compound	symmetry	system	experiment	theory	result
orthorhombic TiLiPO<sub>5</sub>	Pnma	neutral O vacancy defect (site 1 of 4), periodic cell with 32 atoms	-	DFT (LDA)	maximum change in position of a host atom 0.227 angstrom
PtNi	-	(110) thin film, approx. thickness: 8 Å, orientation: {100} (parent cubic basis)	-	DFT-PBEsol	density of states within about 0.2 eV of the Fermi energy 1.657 states/eV per atom; spin polarisation of the electronic states near the Fermi level -55.98 %; maximum atom-resolved spin moment 0.847 μ_B
B2 HfRu	Pm-3m	-	volume 16.77 Å³/atom (diffraction)	DFT-PBEsol	mean atomic volume 16 Å³ per atom
NiB	Cmcm	-	-	DFT-PBE	density of states within about 0.2 eV of the Fermi energy 0.298 states/eV per atom; ⟨v<sub>F</sub>⟩ 4.571 10⁵ m/s
trigonal rubidium hexafluorozirconate	P-3m1	-	-	DFT-PBEsol	ΔH<sub>f</sub> -3.4 eV per atom
NbSnS2Se2	P3m1	neutral Sn-on-Se antisite (next to 3 Nb), 24-atom cell	-	PBE+D3(BJ)	average nearest-neighbor outward relaxation at the defect site 0.218 angstrom; maximum change in position of a host atom 0.301 angstrom
orthorhombic SnNiRuSi	Pmn2<sub>1</sub>	(100) facet, film thickness 3.7 Å	-	DFT-PBE	surface formation energy 1.2 J/m^2
Si2CGe	P3m1	(11-20) surface, 6.8 Å film	-	DFT-PBEsol	E<sub>vac</sub> − E<sub>CBM</sub> 4.4 eV